DFT results

Janus MoSSe (P3m1), on the lattice of GeSSe by rev-vdW-DF2 (remark: without LO-TO splitting) → highest zone-center phonon frequency 307 cm-1; vs experiment: MoSSe (Janus 2H-type monolayer, P3m1): highest zone-centre phonon 441 cm⁻¹ (monolayer, 298 K, Raman)
RbMg4ScAs4 (P2/m) by DFT (PBE) → mean electron effective mass 0.38 m_e